DFT results

With SCAN, we obtain for AgLiTa2O6 (Cmmm) an average electron effective mass of 0.44 m_0.
With r²SCAN, we obtain for trigonal CdMgSSe (No. 156) (under uniaxial strain of +1% in the [1-100] direction) a hole effective mass mh* harmonically averaged over directions of 0.477 m_0.
With r²SCAN, we obtain for MgTe2 (P63/mmc) a ρ of 4.695 g/cm^3, a mean distance to the closest neighbouring atom of 2.842 Å, a unit-cell edge length a of 4.533 Å, a c-axis lattice parameter of 11.11 Å and a first-shell ⟨d⟩ at the Te site of 2.782 Å.
Calculations on tetragonal strontium magnesium titanium oxide (SrMgTi2O6) (No. 121) with MACE-MPA-0 (machine-learned potential) yield an enthalpy of formation of -3.1 eV per atom.
Calculations on cubic spinel MgO4V2 with LDA (remark: not the ground state) yield a largest on-site spin moment of 1.582 μB. Measurements on it find an ordered moment of 0.47 μB (for V, the component along c, at a low temperature, by neutron diffraction, on a single crystal).
With GGA-PBE, we obtain for trigonal S3SeSnV (No. 156) (remark: doubtful: it includes the strain energy of another functional's geometry) an enthalpy of formation of -0.3 eV per atom.
Calculations on rhombohedral lanthanum lutetium aluminum oxide (LaLuAl2O6) (No. 155) with GGA-PBE yield a lowest zone-center optical phonon frequency (negative if imaginary) of -116.6 cm^-1, a direction-averaged optical dielectric constant of 4.329, a mean long-wavelength refractive index of 2.081 and a linear birefringence (e-ray index minus o-ray index) of -0.039.
Calculations on CdI2-type nickel dioxide with GW (G0W0@PBE) yield a theoretical direct band gap of 1.755 eV.
With CHGNet 0.3.0 (machine-learned potential), we obtain for HfB2 (P6/mmm) (on the lattice of AlB2) (remark: without LO-TO splitting) a highest Γ-point phonon frequency of 601 cm^-1.
With GGA-PBE, we obtain for tetragonal cerium ruthenium silicide (CeRu2Si2) (No. 139) (ε_biax = -1% in the (001) plane) (remark: doubtful) a N(E) within ~0.2 eV of EF of 1.068 states/eV per atom.
With LDA (VWN), we obtain for SnMoS2Se2 (P3m1) (+1.6% biaxial strain in the (0001) plane) a N(E) within ~0.2 eV of EF of 0.250 states/eV per atom.
Calculations on MoSi3C4 (Cm) (-2% uniaxial strain along [001]) with GGA-PBE yield a theoretical VBM–CBM gap of 0.0 eV.
With GGA-PBEsol, we obtain for Ta4Ti2C3N3 (P-62m) an enthalpy of formation of -0.8 eV per atom.
Calculations on hexagonal molybdenum rhenium telluride (MoReTe4) (No. 187) (at 1.5 GPa) with PBE+D3(BJ) yield a unit-cell edge length a of 3.477 Å, a c-axis lattice parameter of 13.25 Å, a ρ of 9.491 g/cm^3, a mean distance to the closest neighbouring atom of 2.693 Å, a min. Re–1NN distance of 2.681 Å and a longest center-to-vertex distance in the Re coordination polyhedron of 2.681 Å.
With GGA-PBE, we obtain for a nanosheet of Ga4S2SeTe a lowest zone-center optical phonon frequency (negative if imaginary) of 54.39 cm^-1.
Calculations on rhombohedral intermetallic CuAl4 (No. 166) with EAM (force field) yield a lowest zone-center optical phonon frequency (negative if imaginary) of 72.26 cm^-1.